orthorhombic VNb2O6 in Pbcn; r2SCAN+U; atomic volume: 11.5 A^3/atom
tetragonal KSbN2 in I-42d; r2SCAN+rVV10; atomic volume: 17.4 A^3/atom
FeWN2 in P63/mmc; DFT-r2SCAN; atomic volume: 9.8 A^3/atom
NiSnTe3 in Cm; r2SCAN+rVV10; atomic volume: 26.9 A^3/atom
Al2TiS4 in P4122; r2SCAN+rVV10; atomic volume: 18.2 A^3/atom
orthorhombic Sn2Sc2O5 in Pcca; r2SCAN+rVV10; atomic volume: 14.8 A^3/atom
orthorhombic Co2Nb in Immm; vdW-DF-cx; atomic volume: 12.6 A^3/atom; vs measured: Co2Nb (Fd-3m): volume 12.95 Å³/atom (diffraction)
monoclinic Cu2SrF6 in C2/m; DFT-r2SCAN; atomic volume: 14.3 A^3/atom
monoclinic MnLa2SrO6 in Cc; r2SCAN+U; atomic volume: 14.6 A^3/atom
Co4Mn4Si7PN16 in P1; DFT-r2SCAN; atomic volume: 10.4 A^3/atom
FeScGaIrO6 in P3m1; DFT-r2SCAN; atomic volume: 10.9 A^3/atom
tetragonal Ag2Mo3Si5 in P4mm; DFT-r2SCAN; atomic volume: 14.3 A^3/atom
triclinic ZrGdO4 in P-1; DFT-r2SCAN; atomic volume: 12.6 A^3/atom
tetragonal Pd2NiCo in I4/mmm; DFT-r2SCAN; atomic volume: 13.0 A^3/atom
monoclinic Zn2OSe in P2_1, no spin; r2SCAN+rVV10; atomic volume: 17.1 A^3/atom
Tm5OsTe4 in I4/m; r2SCAN+rVV10; atomic volume: 27.8 A^3/atom
IrCu2Ag in Fm-3m; DFT-r2SCAN; atomic volume: 13.5 A^3/atom
tetragonal chromium(II) telluride in P4/nmm; r2SCAN+rVV10; atomic volume: 28.9 A^3/atom; vs measured: CrTe (P63/mmc): volume 21.31 Å³/atom (diffraction)
trigonal MgY2O4 in P-3m1; DFT-r2SCAN; atomic volume: 12.9 A^3/atom
monoclinic MoMn2F7 in Cc; r2SCAN+U; atomic volume: 13.5 A^3/atom
orthorhombic VSnMnO6 in Pbcn; r2SCAN+U+rVV10; atomic volume: 10.6 A^3/atom
ScPt in Cmcm; DFT-r2SCAN; atomic volume: 18.6 A^3/atom; vs measured: ScPt (Pm-3m): volume 17.45 Å³/atom (diffraction)
BaNi9 in P-3; DFT-r2SCAN; atomic volume: 15.2 A^3/atom
Fe3Co3Rh2 in Amm2; DFT-r2SCAN; atomic volume: 12.3 A^3/atom